Q: What does DFT-r2SCAN give for La3Pd3As4 (I-43d, #220)?
A: The density of states within about 0.4 eV of the Fermi energy is 0.755 states/eV per atom.

Q: What does DFT-PBEsol give for AuAg9InSn (P4mm, #99) (under uniaxial strain of -2% in the [001] direction)?
A: The density of states within about 0.4 eV of the Fermi energy is 0.283 states/eV per atom, the E_strain is 1.320 meV atom⁻¹ and the uniaxial stress (tension positive) is -1.190 GPa.

Q: What does DFT-r2SCAN give for TaW3S8 (Pmm2, #25) (-3% equibiaxial strain in (010), other strain components zero)?
A: The density of states within about 0.4 eV of the Fermi energy is 0.253 states/eV per atom.

Task: estimate the DFT-r2SCAN result for ZrTiSiGe (Pm, #6) (under uniaxial strain of +1.6% in the [010] direction).
Answer: density of states within about 0.4 eV of the Fermi energy 0.368 states/eV per atom

Task: estimate the DFT-PBEsol result for NbHf3O8 (C222, #21) (remark: doubtful).
Answer: density of states within about 0.4 eV of the Fermi energy 0.329 states/eV per atom

Task: estimate the LAK result for Pb3Ge13 (P3m1).
Answer: density of states within about 0.4 eV of the Fermi energy 0.127 states/eV per atom

Q: What does RPBE give for Mn3FeNi12 (P4/mmm) (+4.5% biaxial strain in the (001) plane)?
A: The density of states within about 0.4 eV of the Fermi energy is 0.900 states/eV per atom, the DOS spin polarization near EF is -9.52 % and the maximum local spin moment is 3.272 μB.

Task: estimate the DFT (LDA) result for IrRh2Co9 (P-62m, #189) ((0001) biaxial strain, ε = +1.5%) (remark: doubtful: the average over energy may be far from the value at the Fermi level itself, and can even change the other way).
Answer: density of states within about 0.4 eV of the Fermi energy 1.284 states/eV per atom

Q: What does DFT (LDA) give for Chevrel-type LuMo6S8 ((0001) biaxial strain, ε = +1.2%) (remark: doubtful)?
A: The density of states within about 0.4 eV of the Fermi energy is 0.277 states/eV per atom.

Q: What does DFT-r2SCAN give for Hf3TaSe7Te (P3m1)?
A: The density of states within about 0.4 eV of the Fermi energy is 0.255 states/eV per atom.

Q: What does LAK give for Fe5B2P (I4/mcm, #140)?
A: The density of states within about 0.4 eV of the Fermi energy is 0.492 states/eV per atom, the DOS spin polarization near EF is -46.46 % and the maximum local spin moment is 2.592 μB.
As measured, it has an ordered moment of 1.73 μB (tetragonal, for Fe, magnetization).

Q: What does optB88-vdW give for NbWMo2Se8 (P3m1) (-3% biaxial strain in the (0001) plane)?
A: The density of states within about 0.4 eV of the Fermi energy is 0.252 states/eV per atom.

Task: estimate the PBE+D3(BJ) result for Cu2SSe (P3m1) (-3% biaxial strain in the (100) plane).
Answer: density of states within about 0.4 eV of the Fermi energy 0.338 states/eV per atom

Q: What does DFT-PBE give for HfTa2Mo3C6 (Pm, #6) (+3.6% shear deformation between [001] and [010])?
A: The density of states within about 0.4 eV of the Fermi energy is 0.390 states/eV per atom.

Task: estimate the DFT-PBE result for Ta2NbCo9 (P-3m1) (+2% biaxial strain in the (10-10) plane, other dimensions held).
Answer: density of states within about 0.4 eV of the Fermi energy 1.161 states/eV per atom and direction-averaged in-plane stress σip (positive for tension) 10.49 GPa

Task: estimate the DFT (LDA) result for YVZr2 (P3m1, #156).
Answer: density of states within about 0.4 eV of the Fermi energy 1.479 states/eV per atom, DOS spin polarization near EF 0.78 % and maximum local spin moment 0.951 μB